Calculated properties

When unstrained NaF (cubic, Fm-3m) is measured, the density is 2.804 g/cm³ (single crystal, 300 K). When unstrained NaF (villiaumite, rock salt, Fm-3m) is measured, a = 4.634 Å (298 K, X-ray diffraction).
Q: What does PBE give for B1 NaF (+1% equibiaxial strain in (111))?
A: The unit-cell parameter a is 4.717 angstrom, the crystal density is 2.658 g/cc, the mean nearest-neighbour distance is 2.359 angstrom, the shortest center-to-vertex distance in the Na coordination polyhedron is 2.359 angstrom, the d$_{max}$ from Na to its first coordination shell is 2.359 angstrom and the ε$_{zz}$ (z normal to the (111) plane) is -0.688 %.

When TiO2 (anatase, I41/amd) is measured, the smallest direct gap is 3.5 eV.
Q: What does GW (G0W0@LDA) give for tetragonal TiO$_{2}$ in No. 137?
A: The calculated minimum vertical band gap is 3.959 eV.

Q: What does rVV10 give for HfV in P-6m2?
A: The volume is 18.7 Å³/atom.

Q: What does PBEsol give for rhombohedral MgZnGe$_{2}$O$_{6}$ in No. 146 (+0.8% uniaxial strain parallel to [0001])?
A: The unit-cell parameter a is 4.970 angstrom, the lattice constant c is 13.95 angstrom, the crystal density is 5.527 g/cc, the mean nearest-neighbour distance is 1.911 angstrom, the shortest center-to-vertex distance in the Zn coordination polyhedron is 1.992 angstrom and the d$_{max}$ from Zn to its first coordination shell is 1.992 angstrom.

Task: estimate the r2SCAN+D3(BJ) result for hexagonal ZnSiN$_{2}$ in No. 187 (remark: doubtful).
Answer: E$_{form}$ 0.28 eV per atom

Q: What does LDA give for cubic ordered InSb$_{0.75}$As$_{0.25}$ in No. 215?
A: The volume is 32.2 Å³/atom.

In experiments on Al2Cu (I4/mcm), the formation enthalpy is -9.75 kcal/mol (298 K).
Task: estimate the PBEsol result for fluorite-type Al$_{2}$Cu (relaxed from Fm-3m).
Answer: E$_{form}$ -0.18 eV per atom

Task: estimate the PBEsol result for WC-type MoC.
Answer: bulk modulus B$_{0}$ 374 GPa

Task: estimate the SevenNet-l3i5 (machine-learned potential) result for Si7Ge in P-43m.
Answer: Voigt–Reuss–Hill shear modulus 46.38 GPa, VRH-averaged elastic modulus E 118.7 GPa, single-crystal elastic constant C11 138.2 GPa, single-crystal elastic constant C12 65.42 GPa and single-crystal elastic constant C44 54.57 GPa

Q: What does PBEsol give for rhombohedral HfMoFe$_{2}$Sb$_{2}$ in No. 160 (+0.5% equibiaxial strain in (0001))?
A: The unit-cell parameter a is 4.208 angstrom, the lattice constant c is 20.25 angstrom, the crystal density is 10.10 g/cc, the mean nearest-neighbour distance is 2.478 angstrom, the shortest center-to-vertex distance in the Hf coordination polyhedron is 2.616 angstrom and the d$_{max}$ from Hf to its first coordination shell is 2.976 angstrom.

Experiment gives CaO (Fm-3m) a shear modulus of 76.1 GPa (lime, polycrystal, 298 K, 98% dense, ultrasonic interferometry), a Young's modulus of 200 GPa (ceramic), a C11 of 226.2 GPa (298 K, quoted from Dragoo and Spain), a C12 of 57.81 GPa (rock salt, 298 K, sound velocities), a C44 of 81 GPa (single crystal, single-crystal ultrasonics) and a Poisson's ratio of 0.23.
Q: What does rigid-ion Morse (force field) give for rock salt CaO?
A: The Voigt–Reuss–Hill shear modulus is 65.91 GPa, the VRH-averaged elastic modulus E is 167.2 GPa, the single-crystal elastic constant C11 is 269.2 GPa, the single-crystal elastic constant C12 is 45.60 GPa, the single-crystal elastic constant C44 is 45.59 GPa and the Hill-averaged Poisson ratio is 0.268.

Task: estimate the LDA result for orthorhombic ZrGeO$_{4}$ in No. 31 (+3% equibiaxial strain in (100)).
Answer: calculated bandgap energy 1.63 eV

Task: estimate the HSE06@PBE result for trigonal Be$_{3}$CS in No. 156 (-1.2% equibiaxial strain in (0001)).
Answer: calculated bandgap energy 2.20 eV

Q: What does PBE+U give for rhombohedral SrV$_{2}$Sb$_{2}$O$_{7}$ in No. 155?
A: The unit-cell parameter a is 5.612 angstrom and the lattice constant c is 24.34 angstrom.

Q: What does HSE06@PBE give for monoclinic NaLi$_{2}$F$_{3}$ in No. 10 (+0.5% equibiaxial strain in (010))?
A: The calculated minimum vertical band gap is 9.783 eV.

Q: What does SevenNet-l3i5 (machine-learned potential) give for TiNiCu2Al8 in P422 (-1.2% biaxial strain in the (110) plane)?
A: The energy difference ΔE with respect to the unstrained lattice is 1.408 meV per atom and the average in-plane stress (tensile positive) is -1.214 GPa.

When unstrained CaCu3Ti4O12 (A-site ordered cubic perovskite, Im-3) is measured, a = 7.392 Å (powder XRD with internal Si standard).
Task: estimate the PBEsol result for CaCu3Ti4O12 in Im-3 (-0.75% biaxial strain in the (111) plane).
Answer: unit-cell parameter a 7.351 angstrom, crystal density 5.136 g/cc, mean nearest-neighbour distance 1.975 angstrom, shortest center-to-vertex distance in the Ca coordination polyhedron 2.569 angstrom, d$_{max}$ from Ca to its first coordination shell 2.588 angstrom and ε$_{zz}$ (z normal to the (111) plane) 0.678 %

Q: What does PBEsol give for TaVCo6 in P-6m2 (at 4 GPa)?
A: The average DOS within approximately ±0.2 eV of the Fermi level is 0.905 states/eV per atom.

Q: What does PBEsol give for monoclinic LiAuO$_{2}$ in No. 15?
A: The calculated bandgap energy is 1.12 eV.

Task: estimate the PET-MAD-S 1.6 (machine-learned potential) result for BaCaHf2O6 in P4/mmm (at 3 GPa).
Answer: volume 13.8 Å³/atom

When PrO2 (Fm-3m) at ambient pressure is measured, the ordered moment is 0.6 μB (for Pr, low temperature, approximate value).
Task: estimate the HSE03 result for cubic PrO$_{2}$ (8 GPa).
Answer: largest local spin magnetic moment μ$_{spin}$ 1.236 μB

Task: estimate the MACE-MPA-0 (machine-learned potential) result for orthorhombic ScGaAlN$_{3}$ in No. 44.
Answer: E$_{form}$ -1.02 eV per atom

Q: What does MACE-MPA-0 (machine-learned potential) give for trigonal MgCd$_{3}$Zn$_{4}$O$_{8}$ in No. 156 (-2% equibiaxial strain in (0001))?
A: The energy difference ΔE with respect to the unstrained lattice is 5.492 meV per atom and the average in-plane stress (tensile positive) is -3.204 GPa.

Task: estimate the PBEsol result for orthorhombic ordered In$_{0.5}$Sc$_{0.5}$N in No. 33 (+2.4% [100] uniaxial strain, lateral dimensions fixed).
Answer: mean nearest-neighbour distance 2.122 angstrom, shortest center-to-vertex distance in the In coordination polyhedron 2.176 angstrom and d$_{max}$ from In to its first coordination shell 2.193 angstrom